Compound & Space group & Case & measured & Theory & Remark & Result \\
\hline
CdCu3O8SiSn & R3m & (0001) plane strained biaxially by -3% & - & DFT (PBE) & - & largest atomic spin magnetic moment 0.587 μB \\
ordered MnSe0.5Te0.5 & P2/m & uniaxial ε_[001] = +3%, ε_⊥ = 0 & - & r2SCAN meta-GGA & - & largest atomic spin magnetic moment 4.407 μB; strain energy 6.830 meV/atom; uniaxial stress (tension positive) 2.997 GPa \\
CoNa3O8P2 & C2/c & - & - & r2SCAN meta-GGA & - & largest atomic spin magnetic moment 3.100 μB \\
CoLi7Mn4O12 & C2 & (001) plane strained biaxially by +2% & - & PBE0 & not the ground state & largest atomic spin magnetic moment 3.719 μB \\
MnO6SnSr2 & I4/m & - & - & PBEsol+U & - & largest atomic spin magnetic moment 3.031 μB \\
CoMgO6Ti2 & R3 & - & - & LDA+U & - & largest atomic spin magnetic moment 2.687 μB \\
Al2O6TiY & I-42m & - & - & DFT (PBE) & - & largest atomic spin magnetic moment 0.783 μB \\
FeNbO4 & Cmmm & AFM, alternating (001) planes & - & LAK & - & largest atomic spin magnetic moment 4.141 μB \\
TbAs & I4/mmm & on the lattice of TbP & unstrained TbAs (Fm-3m): ordered moment = 7.7 μB (powder, for Tb, neutron diffraction) & r2SCAN meta-GGA & - & largest atomic spin magnetic moment 5.825 μB \\
O8Ta3Ti & P2/m & - & - & HSE06 hybrid DFT & - & largest atomic spin magnetic moment 0.627 μB \\
Cr3NiO7 & R-3 & - & - & PBE+U & - & largest atomic spin magnetic moment 2.260 μB \\
Cd3O6RhV & P-1 & - & - & r2SCAN meta-GGA & - & largest atomic spin magnetic moment 1.840 μB \\